Computed values

* C54 titanium disilicide (space group Fddd, no. 70): LDA (remark: without LO-TO splitting) maximum zone-center phonon frequency (no LO-TO splitting) 446 1/cm
* Mo3W2 (space group C2/m, no. 12): PBEsol N(E) within ~0.2 eV of E_F 0.544 states/eV per atom
* Co4NiSi10 (space group I4/m): PBEsol ΔH_f -0.58 eV/atom
* Pb2SSe (space group P4/mmm): rev-vdW-DF2 ΔH_f -0.61 eV/atom
* AsIn2P (space group P3m1, no. 156): PBE (remark: doubtful) G_Hill 25.66 GPa, polycrystalline Young's modulus (Hill) 66.34 GPa, elastic stiffness coefficient c11 89.11 GPa, elastic stiffness coefficient c12 41.52 GPa, elastic stiffness coefficient c13 27.62 GPa, elastic stiffness coefficient c33 108.0 GPa
* anatase-type zirconia, -1% biaxial strain in the (110) plane: PBE CBM effective mass 0.61 m_0
* wurtzite gallium nitride (space group P63mc, no. 186): PBE average high-frequency dielectric constant 5.767, zero-frequency electronic refractive index (directional average) 2.401; vs measured: electronic permittivity 5.35 (hexagonal, 298 K), refractive index 2.4 (hexagonal)
* vanadium disulfide, two-dimensional (2D) nanosheet, on the lattice of VSe2: WC (remark: doubtful) N(E) within ~0.2 eV of E_F 0.641 states/eV per atom, largest atomic spin magnetic moment 0.439 Bohr magnetons
* AgCuLiSe2 (space group C2/m, no. 12): PBEsol volume per atom 20.9 Å³/atom
* IIn2Sb, two-dimensional (2D) nanosheet: r2SCAN (remark: doubtful) ionization potential (IP) 4.10 eV
* Na4H3F (space group Pm-3m), -1% uniaxial strain along [110]: PBEsol E_strained − E_unstrained 0.256 meV/atom, σ_uniaxial (tensile > 0) -0.557 GPa
* Hf2O13Pb4V2 (space group Imm2, no. 44): r2SCAN largest atomic spin magnetic moment 0.000 Bohr magnetons
* copper(I) telluride (space group C2/c, no. 15): PET-OMAD-S (machine-learned potential) energy relative to the Fm-3m phase 70.75 meV/atom
* BaFe2HfO6 (space group P4/mmm): r2SCAN net magnetization 0.58 Bohr magnetons per atom
* RuSi2Zr (space group P4/mmm, no. 123): PET-OMat-S (machine-learned potential) elastic stiffness coefficient c44 60.87 GPa, ν (Hill average) 0.409
* tetragonal lead titanate: rev-vdW-DF2 (remark: doubtful) calculated lowest direct band-gap energy E_dir 2.227 eV
* CuIn2O6Sn (space group P-6m2, no. 187), +1% biaxial strain in the (0001) plane: r2SCAN unit cell dimension a 3.573 angstrom, lattice parameter c 11.46 angstrom, density ρ 6.655 g cm⁻³, avg. NN distance r_NN 2.014 angstrom, d_min(O–first shell) 1.916 angstrom, d_max from O to its first coordination shell 2.063 angstrom
* AlNi2Tl (space group P4/mmm, no. 123): PBE calculated band-gap energy 0.00 eV
* B8CrMn (space group C2/m, no. 12): PBE volume per atom 7.4 Å³/atom
* Ge2SSe3, two-dimensional (2D) nanosheet: PBEsol work function φ 5.65 eV
* vacancy-ordered double perovskite cesium hexachloroplatinate: PBEsol static dielectric constant ε_0 5.7
* C2NbTa (space group Pmm2, no. 25): PBEsol S-wave velocity of the polycrystalline material 3.389 km/s, elastic-constant Debye temperature T_D 502.6 K
* ZrPdSn (space group F-43m): PBE (remark: doubtful: the cell isn't fully relaxed) volume per atom 21.7 Å³/atom; vs measured: volume 21.05 Å³/atom (diffraction)
* AuH4La (space group Cmmm, no. 65), at 4.5 GPa: PBE+D3(BJ) unit cell dimension a 4.626 angstrom, lattice parameter b 6.518 angstrom, lattice parameter c 4.526 angstrom, density ρ 8.273 g cm⁻³, avg. NN distance r_NN 1.753 angstrom, La-site bond length averaged over the 10 nearest neighbours 2.407 angstrom
* B20 iron monosilicide, +1.6% biaxial strain in the (001) plane: PBEsol volume per atom 10.9 Å³/atom
* AsCrS4, two-dimensional (2D) nanosheet, +2.25% biaxial strain in its plane: SCAN (remark: not the ground state) net magnetization 0.50 Bohr magnetons per atom
* As2Ga2InSb (space group I-4m2, no. 119): PET-OMat-S (machine-learned potential) volume per atom 27.8 Å³/atom
* Cu2GaInO4 (space group P-3m1, no. 164): HSEsol calculated band-gap energy 1.83 eV
* CrNiSe2 (space group P-3m1, no. 164), at 2.5 GPa: PBEsol volumetric strain -2.234 %
* AlAs3In2 (space group P3m1, no. 156), on the lattice of In2GaAs3: PBEsol avg. NN distance r_NN 2.544 angstrom, Al-site bond length averaged over the 4 nearest neighbours 2.514 angstrom
* Ba2TiNbO6 (space group P4/mmm), -2% uniaxial strain along [100]: PBE volume per atom 13.5 Å³/atom
* Mn2Se4Zn (space group Fd-3m, no. 227): PBE N(E) within ~0.4 eV of E_F 0.445 states/eV per atom, spin polarization around the Fermi energy 60.42 %, largest atomic spin magnetic moment 3.767 Bohr magnetons